Simulation summary

trigonal Au3CuSn4 (P-3m1) by rSCAN (remark: doubtful: it includes the strain energy of another functional's geometry) -> formation energy -0.10 eV/atom
Ti3AlC2 (P63/mmc) by GGA-PBE -> lattice constant a 3.078 Å, lattice constant c 18.65 Å, density 4.222 g/cm³, mean distance to the nearest neighbour 2.235 Å; vs measured: a = 3.08 Å (powder XRD), density 4.2 g/cm³ (312 MAX phase)
orthorhombic Ge2SSe (Pmn21) by rev-vdW-DF2 -> longest distance from Ge to its first shell of neighbours 2.602 Å
B2 iron rhodium (Pm-3m) by AM05 -> net magnetic moment 2.11 μB/atom; vs measured: saturation moment per atom 1.85 μB (CsCl-type, polycrystal, 52.0 at.% Rh; high-temperature ferromagnetic phase, extrapolated to 0 K, magnetization)
Hf3Ti3N4O6 (Cm), +2.4% biaxial strain in the (001) plane, other dimensions held by r²SCAN -> mean electron effective mass 1.38 m_e
zinc-blende cadmium sulfide, (001) plane strained biaxially by -2% by GGA-PBEsol -> volume 24.3 Å³/atom; vs measured: unstrained CdS (F-43m): volume 24.81 Å³/atom (diffraction)
monoclinic Mg2GeO2Se2 (Cm), ε_[010] = -4.5%, uniaxial by GGA-PBEsol -> mean electron effective mass 0.27 m_e
rhombohedral carbon (C) (R-3m) by rev-vdW-DF2 -> volume 9.0 Å³/atom; vs measured: C (Fd-3m): volume 5.67 Å³/atom (283 K, diffraction)
orthorhombic WHfO4 (Cmmm), pressure: 8 GPa by WC -> density of states within about 0.2 eV of the Fermi level 0.668 states/eV per atom
hexagonal AlVN2H (P-6m2) by PET-OMat-S (machine-learned potential) -> volume 9.0 Å³/atom
h-boron nitride, ε_[1-100] = -1.5%, uniaxial by r2SCAN+rVV10 -> volume 8.7 Å³/atom; vs measured: unstrained BN (P63/mmc): volume 9.04 Å³/atom (diffraction)
rhombohedral GeSb2Se4 (R3m) by r2SCAN+rVV10 -> calculated band gap 0.27 eV
molybdenum disulfide (MoS2), 2D sheet, uniaxially strained by -2% along a shortest lattice vector by PBE+SOC -> electron affinity 4.18 eV
PbBr2 (Pnma), on the lattice of PbCl2 by PW91 -> calculated smallest direct gap 3.110 eV
monoclinic SnGe4Si7 (Cm) by HSE03 -> calculated band gap 0.42 eV
tetragonal NbSiP (P4/nmm) by PET-OMat-S (machine-learned potential) -> formation energy -0.68 eV/atom
tetragonal Ti2Pt2GeSi (P-4m2), (001) plane strained biaxially by -0.75% by GGA-PBEsol -> lattice constant a 4.124 Å, lattice constant c 5.938 Å, density 9.645 g/cm³, mean distance to the nearest neighbour 2.533 Å, shortest distance from Pt to its first shell of neighbours 2.517 Å, longest distance from Pt to its first shell of neighbours 2.566 Å
orthorhombic titanium orthosilicate (TiSiO4) (Pmma), (001) plane strained biaxially by +2.25% by PW91 (remark: doubtful) -> hole mass (harmonic mean over directions) 1.358 m_e
tetragonal Na5SbF2 (P4/mmm), pressure: 12 GPa by DFT-LDA -> density of states within about 0.2 eV of the Fermi level 0.248 states/eV per atom
tetragonal SRO (SrRuO3) (I4/mcm), (110) plane strained biaxially by +1.5% by r²SCAN -> lattice constant a 5.542 Å, lattice constant c 8.107 Å, density 6.316 g/cm³, mean distance to the nearest neighbour 2.112 Å, shortest distance from Ru to its first shell of neighbours 1.970 Å, longest distance from Ru to its first shell of neighbours 2.027 Å; vs measured: unstrained SrRuO3 (orthorhombic perovskite, Pnma): density 6518 kg/m³
rhombohedral Ca2SiCO6 (R32) by HSE -> calculated smallest direct gap 5.809 eV
rhombohedral Cs4HgCdTe2 (R-3m), (0001) plane strained biaxially by -1% by GGA-PBE -> lattice constant a 6.394 Å, lattice constant c 31.80 Å, density 4.866 g/cm³, mean distance to the nearest neighbour 3.919 Å, shortest distance from Hg to its first shell of neighbours 3.918 Å, longest distance from Hg to its first shell of neighbours 3.964 Å
monoclinic ScB2N3 (C2/m) by rev-vdW-DF2 (remark: doubtful: the cells may differ in a second way, such as a distortion that only some of them made, so their differences needn't come from the stated change) -> formation energy -1.05 eV/atom
Sn2SSe, 2D sheet by GGA-PBE -> electron affinity 3.23 eV